Simulation summary

HfCoGa₅ (P4/mmm), +0.5% biaxial strain in the (001) plane
functional: PW91
D(E) averaged from about 0.2 eV below to about 0.2 eV above EF: 0.386 states/eV per atom

NaCl-type yttrium arsenide
functional: PBEsol
D(E) averaged from about 0.2 eV below to about 0.2 eV above EF: 0.117 states/eV per atom
direction-averaged ωp: 2.556 eV
direction-averaged ρλ: 55.12 10⁻¹⁶ Ω m²

HfNbN₂ (P6̄m2), +1% biaxial strain in the (0001) plane
functional: PBE
D(E) averaged from about 0.2 eV below to about 0.2 eV above EF: 0.385 states/eV per atom
average vF: 4.342 10⁵ m/s
elastic strain energy: 4.253 meV atom⁻¹
mean in-plane stress σ∥ (positive = tensile): 5.958 GPa

ReSSe, two-dimensional structure, on the lattice of WSSe
functional: PBE
D(E) averaged from about 0.2 eV below to about 0.2 eV above EF: 1.301 states/eV per atom

vanadium disulfide (VS₂), two-dimensional structure, +2.4% biaxial strain in its plane
functional: PBEsol
remark: doubtful
D(E) averaged from about 0.2 eV below to about 0.2 eV above EF: 0.726 states/eV per atom
maximum spin magnetic moment on a single atom: 0.231 μ_B
elastic strain energy: 10.58 meV atom⁻¹

GdCuSn (P6₃mc), +1% uniaxial strain along [1-100]
functional: PBE
remark: doubtful
D(E) averaged from about 0.2 eV below to about 0.2 eV above EF: 0.181 states/eV per atom
electron spin polarization in an energy window around EF: 17.29 %

Ti₂SiGe₃ (Cm)
functional: r2SCAN
D(E) averaged from about 0.2 eV below to about 0.2 eV above EF: 0.514 states/eV per atom

TiTaCu₆ (Pmm2)
functional: AM05
D(E) averaged from about 0.2 eV below to about 0.2 eV above EF: 0.479 states/eV per atom

Fe₂MnPt₃Ni₂ (Pmmm)
functional: PBE
D(E) averaged from about 0.2 eV below to about 0.2 eV above EF: 0.768 states/eV per atom
electron spin polarization in an energy window around EF: -42.35 %
maximum spin magnetic moment on a single atom: 3.616 μ_B

Heusler AuCuZn₂, -2% uniaxial strain along [111]
functional: PBE
D(E) averaged from about 0.2 eV below to about 0.2 eV above EF: 0.242 states/eV per atom
average vF: 13.67 10⁵ m/s

double perovskite Ba₂LaIrO₆ (R3̄)
functional: PBE
D(E) averaged from about 0.2 eV below to about 0.2 eV above EF: 0.380 states/eV per atom
electron spin polarization in an energy window around EF: -90.55 %
maximum spin magnetic moment on a single atom: 1.144 μ_B

Cs₂TeBrF₆ (Fm3̄m)
functional: r2SCAN
D(E) averaged from about 0.2 eV below to about 0.2 eV above EF: 0.406 states/eV per atom

B2 AlRu (Pm-3m)
functional: PBEsol
D(E) averaged from about 0.2 eV below to about 0.2 eV above EF: 0.780 states/eV per atom
average vF: 5.647 10⁵ m/s
shear modulus (VRH average): 115.1 GPa
Young's modulus (Voigt–Reuss–Hill average): 293.9 GPa
single-crystal elastic constant C11: 338.0 GPa
single-crystal elastic constant C12: 160.0 GPa
measured: shear modulus = 106 GPa (polycrystal, experimental column of Table 8), Young's modulus = 271 GPa (polycrystal, experimental column of Table 8)

ZrSeTe, two-dimensional structure, -1.6% uniaxial strain in its plane, at right angles to a shortest lattice vector
functional: PBE
D(E) averaged from about 0.2 eV below to about 0.2 eV above EF: 0.288 states/eV per atom

Ag₂Ni₃Sn₂ (C2/m), +0.75% uniaxial strain along [010]
functional: rSCAN
D(E) averaged from about 0.2 eV below to about 0.2 eV above EF: 0.575 states/eV per atom
elastic strain energy: 0.245 meV atom⁻¹
uniaxial tensile stress (negative in compression): 0.527 GPa

PdPtGaAl (P4mm), on the lattice of PdNiGaAl
functional: LAK
D(E) averaged from about 0.2 eV below to about 0.2 eV above EF: 0.303 states/eV per atom
average vF: 9.758 10⁵ m/s

CoNiAl₂ (P4/mmm), +2.4% biaxial strain in the (100) plane, other dimensions held
functional: PBE
D(E) averaged from about 0.2 eV below to about 0.2 eV above EF: 0.580 states/eV per atom
average vF: 3.767 10⁵ m/s

rock-salt LuBi (Fm-3m), +1.6% uniaxial strain along [111], other dimensions held
functional: PBEsol+D3(BJ)
D(E) averaged from about 0.2 eV below to about 0.2 eV above EF: 0.153 states/eV per atom
average vF: 7.898 10⁵ m/s
elastic strain energy: 2.056 meV atom⁻¹
uniaxial tensile stress (negative in compression): 1.558 GPa

NbAl (I4₁/amd)
functional: PBE
D(E) averaged from about 0.2 eV below to about 0.2 eV above EF: 0.571 states/eV per atom
average vF: 4.289 10⁵ m/s
direction-averaged ωp: 4.197 eV
intraband plasma energy for polarisation parallel to the basal plane: 3.567 eV
unscreened plasma frequency along c: 5.233 eV
direction-averaged ρλ: 13.30 10⁻¹⁶ Ω m²

RuTi (Pm3̄m), on the lattice of RuAl
functional: PBEsol
D(E) averaged from about 0.2 eV below to about 0.2 eV above EF: 0.253 states/eV per atom
average vF: 7.899 10⁵ m/s

Ca₄Bi₂PN (Amm2)
functional: PBEsol
D(E) averaged from about 0.2 eV below to about 0.2 eV above EF: 0.222 states/eV per atom

YAl3 (Fm-3m)
functional: PBEsol
D(E) averaged from about 0.2 eV below to about 0.2 eV above EF: 0.586 states/eV per atom

IrPtSi₄ (R3̄m), at 2 GPa
functional: PBE
D(E) averaged from about 0.2 eV below to about 0.2 eV above EF: 0.201 states/eV per atom

Nb₂Mo₂CN₃ (P2/m), -1% uniaxial strain along [010]
functional: PBEsol
D(E) averaged from about 0.2 eV below to about 0.2 eV above EF: 0.278 states/eV per atom
elastic strain energy: 1.719 meV atom⁻¹
uniaxial tensile stress (negative in compression): -5.330 GPa